First-principles data

Within MACE-MPA-0 (machine-learned potential), Al<sub>2</sub>InGa<sub>3</sub>Sb<sub>6</sub> [P31m] is found to have an E<sub>f</sub> of -0.2 eV atom⁻¹.
CsK<sub>3</sub>F<sub>4</sub> [Pm-3m] was studied in PBEsol, where its E<sub>f</sub> equals -2.7 eV atom⁻¹.
Within MACE-MPA-0 (machine-learned potential), Ta<sub>5</sub>NbO<sub>9</sub>Se<sub>3</sub> [P31m] (remark: doubtful: it includes the strain energy of another functional's geometry) is found to have an E<sub>f</sub> of -1.9 eV atom⁻¹.
Within PET-OMAD-S (machine-learned potential), Ga2Al3As2SbP2 [Cm] is found to have an E<sub>f</sub> of -0.3 eV atom⁻¹.
Within PET-OMAD-S (machine-learned potential), BaPb<sub>3</sub> [R-3m] is found to have an E<sub>f</sub> of -0.4 eV atom⁻¹. In experiments on it, the formation enthalpy is -42 kcal/mol (298 K).
Within SevenNet-0 (machine-learned potential), a sheet of HfZrS2TeSe is found to have an E<sub>f</sub> of -1.3 eV atom⁻¹.
A nanosheet of TiOCl [Pmmn] (1 ML) was studied in PBE+D3(BJ), where its E<sub>f</sub> equals -2.3 eV atom⁻¹.
2H-TaS<sub>2</sub> was studied in rVV10, where its E<sub>f</sub> equals -1.2 eV atom⁻¹. In the lab, it shows a formation enthalpy of -354 kJ/mol (powder, Kubaschewski's thermochemical tables).
HgZn7S8 [Pm] was studied in SevenNet-l3i5 (machine-learned potential), where its E<sub>f</sub> equals -0.7 eV atom⁻¹.
ScYO3 [C2/m] was studied in RPBE (remark: doubtful: it includes the strain energy of another functional's geometry), where its E<sub>f</sub> equals -3.3 eV atom⁻¹.
Within PET-OMat-S (machine-learned potential), InGa<sub>3</sub>Sb<sub>3</sub>As [Amm2] is found to have an E<sub>f</sub> of -0.2 eV atom⁻¹.
Within r2SCAN, Mn<sub>3</sub>Cu<sub>3</sub>Sn<sub>2</sub> [Amm2] (remark: doubtful: it includes the strain energy of another functional's geometry) is found to have an E<sub>f</sub> of 0.0 eV atom⁻¹.
CaMgSi [Pnma] was studied in PBEsol, where its E<sub>f</sub> equals -0.5 eV atom⁻¹.
CoPtSi2 [P21] was studied in MACE-MPA-0 (machine-learned potential), where its E<sub>f</sub> equals -0.5 eV atom⁻¹.
Pb<sub>2</sub>MoWO<sub>8</sub> [I-4] was studied in WC (remark: doubtful: it includes the strain energy of another functional's geometry), where its E<sub>f</sub> equals -1.9 eV atom⁻¹.
Within PBEsol, EuVSe<sub>4</sub> [I4<sub>1</sub>/amd] is found to have an E<sub>f</sub> of -0.9 eV atom⁻¹.